Simulation summary

## CsBi3Se5 (Pnma, orthorhombic)
DFT-HSE06 results
lattice parameter a: 23.085 Å
lattice parameter b: 4.179 Å
lattice constant c: 12.477 Å
experimental value: a = 22.74, b = 4.171, c = 12.472 Å (293 K, diffraction, on the paper's own axes)

## half-Heusler LiCdP (F-43m)
DFT-r2SCAN results
lattice parameter a: 6.095 Å
experimental value: a = 6.087 Å (experimental value quoted from Pearson's Handbook)

## C15 ScIr2 (Fd-3m)
revPBE+D3 results
lattice parameter a: 7.306 Å
experimental value: a = 7.348 Å (C15)

## ZrPt (Cmcm)
B3LYP results
lattice parameter a: 3.457 Å
lattice parameter b: 10.531 Å
lattice constant c: 4.331 Å

## α-AgGaO2 (R-3m, rhombohedral)
revPBE+D3 results
lattice parameter a: 2.997 Å
lattice constant c: 18.732 Å
experimental value: a = 2.989, c = 18.534 Å (3-layer polytype, powder)

## CsSCN (Pnma, orthorhombic)
vdW-DF2 results
lattice parameter a: 8.206 Å
lattice parameter b: 6.381 Å
lattice constant c: 8.450 Å
experimental value: a = 7.978, b = 6.332, c = 8.332 Å (diffraction, on the paper's own axes)

## Heusler Co2TiAl (Fm-3m)
r²SCAN0 results
lattice parameter a: 5.894 Å
experimental value: a = 5.847 Å

## xenotime-type LuPO4
PBE+D3 results
lattice parameter a: 6.820 Å
lattice constant c: 5.982 Å
experimental value: a = 6.785, c = 5.947 Å (xenotime, single crystal, single-crystal X-ray diffraction)

## covellite CuS (P63/mmc)
DFT-HSE06 results
lattice parameter a: 3.809 Å
lattice constant c: 16.421 Å
experimental value: a = 3.8, c = 16.36 Å (covellite)

## delafossite CuInO2 (R-3m)
optB86b-vdW results
lattice parameter a: 3.322 Å
lattice constant c: 17.441 Å
experimental value: a = 3.292, c = 17.388 Å (delafossite)

## KTaO3 (Pm-3m, cubic)
PBE0 results
lattice parameter a: 3.986 Å
experimental value: a = 3.99 Å (cubic perovskite)

## wurtzite AlN (P63mc, hexagonal)
r²SCAN+D4 results
lattice parameter a: 3.099 Å
lattice constant c: 4.963 Å
experimental value: a = 3.112, c = 4.98 Å

## Cr2GeC MAX phase
PBE+D3 results
lattice parameter a: 2.914 Å
lattice constant c: 11.901 Å
experimental value: a = 2.954, c = 12.08 Å (MAX phase)

## BaMgF4 (Cmc21, orthorhombic)
r²SCAN0 results
lattice parameter a: 4.102 Å
lattice parameter b: 14.420 Å
lattice constant c: 5.795 Å
experimental value: a = 4.121, b = 14.488, c = 5.815 Å (150 K, diffraction, on the paper's own axes)

## KI (Fm-3m)
r²SCAN-L results
lattice parameter a: 7.039 Å
experimental value: a = 7.066 Å (cubic)

## γ'-MoC
BEEF-vdW results
lattice parameter a: 3.016 Å
lattice constant c: 10.699 Å
experimental value: a = 2.932, c = 10.97 Å (γ', TiAs type, 298 K)

## Mg3Sb2 (P-3m1)
PBE+D3 results
lattice parameter a: 4.522 Å
lattice constant c: 7.137 Å
experimental value: a = 4.562, c = 7.229 Å (trigonal, CaAl2Si2-type, 299.45 K, synchrotron powder XRD)

## Re2O7 (P212121, orthorhombic)
vdW-DF2 results
lattice parameter a: 5.622 Å
lattice parameter b: 12.916 Å
lattice constant c: 15.470 Å
experimental value: a = 5.448, b = 12.508, c = 15.196 Å (diffraction, on the paper's own axes)

## wurtz-kesterite Li2ZnSnSe4
rev-vdW-DF2 results
lattice parameter a: 6.752 Å
lattice parameter b: 7.080 Å
lattice constant c: 10.729 Å
unit-cell angle β: 128.96 °
experimental value: a = 6.685, b = 7.03 Å (single crystal, 296 K, single-crystal X-ray diffraction, on the paper's own axes)

## LaAuSb2 (P4/nmm, tetragonal)
SCAN results
lattice parameter a: 4.455 Å
lattice constant c: 10.463 Å
experimental value: a = 4.436, c = 10.432 Å (diffraction)

## coloradoite (HgTe)
r²SCAN+D3 results
lattice parameter a: 6.532 Å
experimental value: a = 6.429 Å (sphalerite, 298 K)

## Tl2Hg3Se4 (C2/c)
DFT-PBEsol results
lattice parameter a: 11.942 Å
lattice parameter b: 6.952 Å
lattice constant c: 13.190 Å
unit-cell angle β: 116.77 °

## Tl2Te (C2/c, monoclinic)
BEEF-vdW results
lattice parameter a: 16.572 Å
lattice parameter b: 9.358 Å
lattice constant c: 32.798 Å
unit-cell angle β: 98.74 °

## Ba-I
PBE0 results
lattice parameter a: 5.121 Å
experimental value: a = 5.01 Å (bcc, 298 K)

## lacunar spinel GaV4Se8 (F-43m, cubic)
r²SCAN+D4 results
lattice parameter a: 10.155 Å
experimental value: a = 10.135 Å (diffraction)

## Li2MoO3(TeO3) (P21/c, monoclinic)
HSE06+D3 results
lattice parameter a: 5.305 Å
lattice parameter b: 12.851 Å
lattice constant c: 8.305 Å
unit-cell angle β: 124.79 °

## Rb2In2(Te4O10)(TeO3)2 (P-1, triclinic)
DFT-HSE06 results
lattice parameter a: 5.814 Å
lattice parameter b: 7.733 Å
lattice constant c: 11.220 Å
angle between the b and c axes: 79.09 °
unit-cell angle β: 89.59 °
interaxial angle gamma: 72.35 °

## vysotskite (PdS) (P42/m, tetragonal)
optB86b-vdW results
lattice parameter a: 6.466 Å
lattice constant c: 6.638 Å
experimental value: a = 6.43, c = 6.63 Å (tetragonal)

## rock-salt HfC (Fm-3m)
DFT-HSE06 results
lattice parameter a: 4.641 Å
experimental value: a = 4.628 Å (B1)

## NaIn(TeO3)2 (Pbca, orthorhombic)
DFT (LDA) results
lattice parameter a: 7.927 Å
lattice parameter b: 13.419 Å
lattice constant c: 10.626 Å
experimental value: a = 8.265, b = 13.568, c = 10.673 Å (298 K, diffraction, on the paper's own axes)

## HoIr2 (Fd-3m)
HSEsol results
lattice parameter a: 7.434 Å
experimental value: a = 7.49 Å (C15 Cu2Mg type)

## Li2B4O7 (I41cd)
DFT-PBE results
lattice parameter a: 9.560 Å
lattice constant c: 10.912 Å
experimental value: a = 9.475, c = 10.283 Å (single crystal)